DFT results

We ran vdW-DF-cx on SnMn3 (P6_3/mmc, #194) and found that its longitudinal sound velocity is 4.92 km/s, its transverse speed of sound is 2.60 km/s and its θ_Debye is 356 K. We ran HSE06+D3 on Gd211 (BaGd2CuO5) (Pnma, #62) (remark: in its own antiferromagnetic order) and found that its magnetic moment is 0.00 μ_B/atom. When CoCO3 (R-3c) is calculated with PBE+D3 (remark: D3 may have made this false), the Co spin magnetic moment ms is 2.48 Bohr magnetons. When Na2S2 (P63/mmc) is measured, a = 4.494, c = 10.228 Å (β, Li2O2 type, X-ray diffraction). We ran r²SCANh on beta-Na2S2 (P63/mmc) and found that its cell parameter a is 4.454 Å and its cell length c is 10.217 Å. Experiment gives ZnEu2Ge2OS6 (P-421m) a = 9.397, c = 6.159 Å (powder XRD). We ran GGA-PBEsol on ZnEu2Ge2OS6 (P-42_1m, #113) and found that its cell parameter a is 9.270 Å and its cell length c is 6.040 Å. We ran PBE0 on antifluorite Rb2O (Fm-3m) and found that its theoretical Eg^dir is 4.04 eV. When ZnTm2BaO5 (Pnma, #62) is calculated with HSE (remark: 4f levels left out), the theoretical Eg^dir is 4.75 eV. When BaZrS3 (Pnma) is measured, the band gap is 1.78 eV (powder, diffuse reflectance). We ran G₀W₀@PBE on perovskite barium zirconium sulfide (using the r2SCAN-rVV10 relaxed structure) and found that its theoretical E_gap is 1.97 eV. As measured, SrCN2 (phase not stated) has a formation enthalpy of -72.5 kcal/mol (298 K). We ran optB86b-vdW on β-strontium cyanamide and found that its ΔEf is -0.95 eV atom⁻¹. When U3Si (I4/mcm) is calculated with OFR2, the U spin magnetic moment ms is 0.00 Bohr magnetons. Experimentally, BeI2 (phase not stated) has a formation enthalpy of -45.1 kcal/mol (298.15 K). When beta-beryllium iodide is calculated with r²SCAN+rVV10, corrected for spin-orbit coupling, the ΔEf is -0.63 eV atom⁻¹. We ran HSE06+D3 on InBiBa2S5 (Cmc2_1, #36) and found that its theoretical Eg^dir is 2.83 eV.